DFT results

With PBE+D3(BJ), we obtain for ordered InP0.5Sb0.5 (P3m1) a DOS within ~0.2 eV of EF of 0.052 states/eV per atom.
Calculations on 1T-niobium disulphide with PBE+D3(BJ) yield a crystallographic density Dx of 4.759 g cm⁻³, a mean nearest-neighbour distance of 2.469 Å, a lattice parameter a of 3.322 Å, a c-axis lattice parameter of 5.734 Å and a ⟨dNN⟩ (Nb site, 6-fold coordination) of 2.469 Å. When NbS2 (P-3m1) is measured, a = 3.42, c = 5.938 Å (film, 293 K, synchrotron powder XRD). When NbS2 (R3m) is measured, the density is 4.54 g/cm³.
Calculations on Pt2CuAl6 (P-3m1) (at 6 GPa) with r2SCAN yield an average volume per atom of 16.0 Å^3/atom.
Calculations on Ga3B2N5 (I-4m2) with PET-OMat-S (machine-learned potential) yield a lowest zone-centre optic mode frequency (negative when imaginary) of 128.4 1/cm.
Calculations on HfZrTiN3 (P3m1) with r²SCAN+rVV10 yield a DOS within ~0.2 eV of EF of 0.333 states/eV per atom.
Calculations on HfZrSnS6 (P3m1) (+2% biaxial strain in the (0001) plane, other dimensions held) with LDA yield a directional harmonic mean hole mass ⟨1/mh*⟩⁻¹ of 0.612 m_e.
With PBEsol, we obtain for PtAgCu2 (R3m) a calculated energy band gap of 0.00 eV.
With PBE, we obtain for cubic perovskite lead metastannate (at 3 GPa) (remark: doubtful) a directional harmonic mean hole mass ⟨1/mh*⟩⁻¹ of 1.462 m_e.
Calculations on InGa2Sb3 (P3m1) with PET-OMat-S (machine-learned potential) yield a single-crystal elastic constant C44 of 20.07 GPa, a Poisson's ratio (Hill) of 0.266, a theoretical Vickers hardness (Hv, empirical model) of 3.299 GPa, a longitudinal wave velocity of the polycrystalline aggregate of 3.591 km s⁻¹, a transverse sound velocity vt of the polycrystalline aggregate of 2.027 km s⁻¹ and an elastic-constant Debye temperature TD of 210.9 K.
Calculations on ordered Sn0.25Ge0.75O2 (Pmmm) (+3% biaxial strain in the (001) plane) with PET-MAD-S 1.6 (machine-learned potential) yield a strain energy Es of 33.94 meV atom⁻¹ and an average in-plane normal stress (+ tensile, − compressive) of 16.83 GPa.
With PBEsol, we obtain for CsRbW4N12 (F-43m) an average volume per atom of 16.7 Å^3/atom.
Calculations on AuSbS2 (P3m1) with PBE (remark: doubtful: so small a gap may close between the k-points) yield a calculated energy band gap of 0.08 eV.